DFT results

Task: estimate the r²SCAN result for Co5Rh6Si (space group P4/mmm).
Answer: crystal density 10.13 g/cc, energy above the convex hull of competing phases 59 meV/atom, E_coh 5.23 eV/atom and Fermi-level density of states 0.56 per eV per atom

Q: What does HSE give for Lu15O48TaTcW7 (space group P1)?
A: The calculated electronic band gap is 3.28 eV.

Q: What does GW (G0W0@r2SCAN) give for GeHfO4 (space group I41/amd)?
A: The calculated electronic band gap is 6.95 eV.

Q: What does r2SCAN with independent particles and HSE06's gap give for ordered Mg0.6Hg0.4BeF4 (space group I41/a) (gap: HSE06, wavelength: 589, thickness: 500)?
A: The spread in the absorption edge across light polarizations is 0.01 eV, the absorption coefficient at 589 nm is 0.00 per μm, the photovoltaic efficiency limit for an absorber thickness of 500 nm is 0.0 %, the ε∞ (IPA) is 2.25 and the Abbe number Vd is 81.9.

Task: estimate the r²SCAN result for the (10-11) facet of C2TaW (space group P63/mmc).
Answer: electron work function 4.30 eV

Task: estimate the r2SCAN+rVV10 result for As7Cs6RbS15Si (space group P-1).
Answer: net spin moment 0.00 μB/atom

Q: What does r²SCAN give for Cs2F2O11Sr3Ti4 (space group Fmm2)?
A: The B0 is 60 GPa.

Task: estimate the r²SCAN result for the (100) facet of ordered Ga0.2Al0.8N (space group Cmc21).
Answer: E_surf 2.29 J m⁻²

Task: estimate the r²SCAN result for the (110) facet of B2IrLaOs (space group Fdd2).
Answer: E_surf 1.76 J m⁻²

Task: estimate the r²SCAN result for Rb3TaO4 (space group P213).
Answer: crystal density 4.75 g/cc, energy above the convex hull of competing phases 16 meV/atom and E_coh 5.10 eV/atom

Q: What does r2SCAN+rVV10 give for GaRhSb8Zn6 (space group P1)?
A: The net spin moment is 0.00 μB/atom.

Task: estimate the r²SCAN result for Sc3Al2N2 (space group R-3m).
Answer: volume per atom 15.0 A^3/atom

Q: What does r²SCAN give for N2O2Ti3 (space group Cmmm)?
A: The crystal density is 4.67 g/cc, the energy above the convex hull of competing phases is 101 meV/atom, the E_coh is 6.62 eV/atom and the Fermi-level density of states is 0.44 per eV per atom.

Q: What does r²SCAN give for FeMg2N6Ti3 (space group Pmma)?
A: The volume per atom is 11.2 A^3/atom.

As measured, MgZn3Te4 (alloy, F-43m) has a band gap of 2.4 eV (UV-vis-NIR transmittance).
Task: estimate the HSE result for MgZn3Te4 (space group I-42m).
Answer: calculated direct gap Eg^dir 2.46 eV

Task: estimate the r²SCAN result for Cu7La6Sb8 (space group R3).
Answer: volume per atom 23.7 A^3/atom

Task: estimate the r2SCAN+rVV10 result for CuS2Sc (space group P3m1).
Answer: net spin moment 0.00 μB/atom

Q: What does GGA-PBEsol give for OsPt7Ru8Sc15V (space group R3m)?
A: The crystal density is 9.91 g/cc, the energy above the convex hull of competing phases is 46 meV/atom and the Fermi-level density of states is 0.29 per eV per atom.

Task: estimate the r²SCAN result for Ni2PtSi6 (space group C2/c).
Answer: modulus of rigidity 45 GPa and elastic modulus 124 GPa

Q: What does HSE give for Ag3RhS3 (space group R-3c)?
A: The enthalpy of formation is -0.33 eV/atom.

Task: estimate the r2SCAN+rVV10 result for a neutral missing Te atom (v_Te) in As3BiCa4Sr12Te10 (space group R-3m).
Answer: total magnetic moment difference (cell with one vacancy minus perfect cell) 0.00 Bohr magnetons

Task: estimate the HSE result for O13Sn5ZnZr (space group C2/m).
Answer: calculated electronic band gap 3.03 eV

Task: estimate the r2SCAN+rVV10 result for TiVGa6 (space group P4/mmm) (remark: the magnetic order is undecided).
Answer: net spin moment 0.01 μB/atom

Task: estimate the HSE result for HfW4Te8 (space group F-43m).
Answer: calculated direct gap Eg^dir 1.47 eV and calculated fundamental gap including spin–orbit effects 1.09 eV